First-principles data

formula  space group  system  functional  remark  result  observed
HfO2  Pmn21  -  r²SCAN  -  atomic volume 11.0 A^3/atom  HfO2 (P21/c): volume 11.53 Å³/atom (diffraction)
rhombohedral MgSrS2O8  R-3  F substituting for O (F_O) (3-fold site), site fraction 1/24  GGA-PBEsol  doubtful: the cell isn't fully relaxed  ΔE_sub 1.25 eV  -